Computed values

Q: What does PET-OMat-S (machine-learned potential) give for YCrO3 [Pnma] (remark: not the ground state)?
A: The cell volume per atom is 11.4 A^3/atom.

Task: estimate the r²SCAN result for TaNiSi3 [Cmmm, No. 65].
Answer: calculated bandgap 0.00 eV

Q: What does PBEsol give for Ru2CoNiSi4 [Cmmm, No. 65] (+1.5% (010) biaxial strain, out-of-plane dimension fixed)?
A: The total energy per atom referenced to zero strain is 8.090 meV atom⁻¹ and the ⟨σ∥⟩ (tension positive) is 7.271 GPa.

Task: estimate the PET-OMAD-S (machine-learned potential) result for Rh2Li3 [R-3m, No. 166] (at 4 GPa).
Answer: cell volume per atom 13.8 A^3/atom

Q: What does PBEsol give for IrPtNiGa [P4/nmm, No. 129]?
A: The magnetic moment is 0.24 μ_B/atom.

Task: estimate the r²SCAN result for SnGe3Se3Te [Pm, No. 6].
Answer: directional harmonic mean hole mass ⟨1/mh*⟩⁻¹ 0.391 m_e

Task: estimate the mBJ result for Sc3AlO6 [R3, No. 146] (at 9 GPa).
Answer: calculated minimum direct band gap 5.741 eV

Task: estimate the HSE06 result for PbAs [C2/m, No. 12] (uniaxial [001] strain of -4.5%).
Answer: calculated bandgap 0.00 eV

Task: estimate the r2SCAN+D3(BJ) result for 1T-TiS2 [P-3m1, No. 164] (uniaxial [0001] strain of -2%).
Answer: unit-cell parameter a 3.408 angstrom, length of lattice vector c 5.571 angstrom, density ρ 3.319 g/cm^3, mean distance to the closest neighbouring atom 2.414 angstrom, shortest center-to-vertex distance in the S coordination polyhedron 2.414 angstrom and maximum first-shell S–neighbour separation r_max 2.414 angstrom
In the lab, unstrained TiS2 (CdI2 type, P-3m1) shows a = 3.407, c = 5.695 Å (single crystal, X-ray diffraction). In the lab, unstrained TiS2 (P-3m1) shows a density of 3.22 g/cm³ (293 K).

Q: What does RS-DDH give for C10HgMn2O10 [P-1, No. 2] (+1.5% biaxial strain parallel to (010))?
A: The calculated minimum direct band gap is 5.031 eV.

Q: What does OFR2 give for V4AuAlSi2 [P-6m2]?
A: The cell volume per atom is 15.2 A^3/atom.

Task: estimate the r²SCAN result for Ni7Pt2 [P-62m, No. 189].
Answer: E_form 0.05 eV per atom

Q: What does PBEsol give for SnSi7C2 [Cm, No. 8] (-1.6% biaxial strain parallel to (001))?
A: The cell volume per atom is 16.5 A^3/atom.

Task: estimate the rev-vdW-DF2 result for stibnite Sb2S3 [Pnma, No. 62].
Answer: directional harmonic mean hole mass ⟨1/mh*⟩⁻¹ 0.905 m_e

Task: estimate the rSCAN result for HfPbSi2O8 [P3, No. 143] (remark: doubtful).
Answer: directional harmonic mean hole mass ⟨1/mh*⟩⁻¹ 3.437 m_e

Q: What does EAM (force field) give for TiCoPtAl [I-4m2] (remark: doubtful: it relaxed to a cell whose proportions differ from the given one's by over 8%)?
A: The elastic tensor component C44 is 77.40 GPa, the Poisson's ratio (Voigt–Reuss–Hill average) is 0.363, the vL (polycrystal) is 5.149 km s⁻¹, the speed of sound (shear waves, polycrystal) is 2.385 km s⁻¹ and the elastic Debye temperature θD is 326.7 K.

Task: estimate the optB88-vdW result for WMo3Se3Te5 [P3m1].
Answer: calculated bandgap 0.18 eV

Q: What does WC give for YNbGe [I4/mmm, No. 139]?
A: The density of states N(E) averaged over approximately EF ± 0.2 eV is 1.131 states/eV per atom.

Q: What does r²SCAN give for CsTaN2O8 [C2/m, No. 12] (remark: doubtful)?
A: The directional harmonic mean hole mass ⟨1/mh*⟩⁻¹ is 3.256 m_e.

Task: estimate the PBEsol result for Ta4SiC2P [P-6m2, No. 187].
Answer: cell volume per atom 13.4 A^3/atom

Q: What does MACE-MPA-0 (machine-learned potential) give for SrCoZn3 [Pm-3m] (at 15 GPa)?
A: The cell volume per atom is 17.4 A^3/atom.

Q: What does PBEsol give for IrRuZnGa [F-43m] (+1% biaxial strain in the (110) plane)?
A: The cell volume per atom is 13.6 A^3/atom.

Task: estimate the RS-DDH result for Ag2VPO6 [C2/m] (+2% biaxial strain in the (100) plane).
Answer: calculated bandgap 3.80 eV

Q: What does PET-OMat-S (machine-learned potential) give for V3Mo2Cr4 [P-3m1, No. 164] (+3% shear, axes [1-100] and [11-20])?
A: The total energy per atom referenced to zero strain is 2.785 meV atom⁻¹ and the τ is 2.292 GPa.

Task: estimate the r²SCAN result for ScCu2Si2 [I4/mmm, No. 139] (at 16 GPa).
Answer: density of states N(E) averaged over approximately EF ± 0.2 eV 0.201 states/eV per atom

Task: estimate the PBEsol result for MnCuCo4Sn2 [P4/mmm, No. 123] (+1.5% biaxial strain parallel to (001)).
Answer: cell volume per atom 12.8 A^3/atom

Task: estimate the r2SCAN+rVV10 result for rhombohedral graphite (C).
Answer: cell volume per atom 8.7 A^3/atom
In the lab, it shows a volume of 8.74 Å³/atom (diffraction).

Task: estimate the MS-PBEl result for La2LuNiAl3Ge2 [Amm2, No. 38].
Answer: calculated bandgap 0.00 eV

Task: estimate the SevenNet-l3i5 (machine-learned potential) result for ZnSc2O [R-3m, No. 166] (same cell size and shape as MgSc2O).
Answer: B0 119 GPa

Task: estimate the rev-vdW-DF2 result for Au2TeBr6 [R-3].
Answer: effective mass of electrons 0.39 m_e

Task: estimate the MACE-MPA-0 (machine-learned potential) result for PtFe15 [Pm-3m, No. 221] (uniaxial [001] strain of +1%).
Answer: cell volume per atom 12.2 A^3/atom

Q: What does r²SCAN give for SrSnO3 [Imma, No. 74] (at 10 GPa)?
A: The cell volume per atom is 12.6 A^3/atom.
Experiment gives SrSnO3 (Pnma) at ambient pressure a volume of 13.07 Å³/atom (diffraction).